Calculated properties

r²SCAN+rVV10 gives CNI (R3m) a total magnetic moment per atom of 0.00 Bohr magnetons per atom. rev-vdW-DF2 gives TaHS2 (#194) a total magnetic moment per atom of 0.00 Bohr magnetons per atom. r2SCAN gives PdSO4 (#15) a total magnetic moment per atom of 0.00 Bohr magnetons per atom. r2SCAN gives ThWO4(TeO3) (P21/c) a total magnetic moment per atom of 0.00 Bohr magnetons per atom. r2SCAN predicts that LiMg2Cd (#225) has a total magnetic moment per atom of 0.00 Bohr magnetons per atom. r2SCAN gives Cu3In2Ga (#191) a total magnetic moment per atom of 0.00 Bohr magnetons per atom. r²SCAN+D3 predicts that NH4BeF3 (#14) has a total magnetic moment per atom of 0.00 Bohr magnetons per atom. r2SCAN predicts that RbAgCd4As2 (#166) has a total magnetic moment per atom of 0.00 Bohr magnetons per atom. rev-vdW-DF2 predicts that SrCdSi (#129) has a total magnetic moment per atom of 0.00 Bohr magnetons per atom. r2SCAN gives inverse Heusler Fe2CoSi (#216) a total magnetic moment per atom of 1.31 Bohr magnetons per atom. In experiments on Fe2CoSi (F-43m), the saturation moment per atom is 1.3 μB (polycrystal, 1.8 K, SQUID magnetometry). PBEsol predicts that Th2IrN2 (#139) has a total magnetic moment per atom of 0.00 Bohr magnetons per atom. rev-vdW-DF2 predicts that InTeI (#36) has a total magnetic moment per atom of 0.00 Bohr magnetons per atom. r2SCAN gives half-Heusler ScNiBi a total magnetic moment per atom of 0.00 Bohr magnetons per atom. r²SCAN+rVV10 gives SrSbIF5 (P21/c) a total magnetic moment per atom of 0.00 Bohr magnetons per atom. r2SCAN predicts that DyWN2 (#194) (remark: 4f moments left out) has a total magnetic moment per atom of 0.00 Bohr magnetons per atom. r2SCAN predicts that Li6Ca2CdO6 (R-3) has a total magnetic moment per atom of 0.00 Bohr magnetons per atom. r2SCAN gives YbPt4Ge12 (Im-3) a total magnetic moment per atom of 0.00 Bohr magnetons per atom. r2SCAN gives CoZrTa3Se4 (#55) a total magnetic moment per atom of 0.00 Bohr magnetons per atom. r2SCAN predicts that YCu2Si2 (#139) has a total magnetic moment per atom of 0.00 Bohr magnetons per atom. PBEsol predicts that Sr3Ge2C6H3 (#160) has a total magnetic moment per atom of 0.00 Bohr magnetons per atom. r²SCAN+D4 predicts that Hg3Sb2F12 (#2) has a total magnetic moment per atom of 0.00 Bohr magnetons per atom. r2SCAN predicts that NaBiF6 (#148) has a total magnetic moment per atom of 0.00 Bohr magnetons per atom. r²SCAN+rVV10 predicts that RbIn3 (#129) has a total magnetic moment per atom of 0.00 Bohr magnetons per atom. r2SCAN gives BaSnOTe (#129) a total magnetic moment per atom of 0.00 Bohr magnetons per atom. r2SCAN gives VSb (#63) a total magnetic moment per atom of 0.00 Bohr magnetons per atom. PBEsol gives CaHgTl (P-6m2) a total magnetic moment per atom of 0.00 Bohr magnetons per atom. r2SCAN predicts that BaZn2F6 (P-31m) has a total magnetic moment per atom of 0.00 Bohr magnetons per atom. r²SCAN+rVV10 predicts that CsScSn2O6 (#71) has a total magnetic moment per atom of 0.00 Bohr magnetons per atom. HSE06 predicts that LiInO2 (#166) has a total magnetic moment per atom of 0.00 Bohr magnetons per atom. r²SCAN+rVV10 gives Ca3SbP (#221) a total magnetic moment per atom of 0.00 Bohr magnetons per atom. r2SCAN gives Ir2Pt (#164) a total magnetic moment per atom of 0.00 Bohr magnetons per atom. r²SCAN+rVV10 predicts that Sc3Ta3O2Se10 (#2) has a total magnetic moment per atom of 0.00 Bohr magnetons per atom.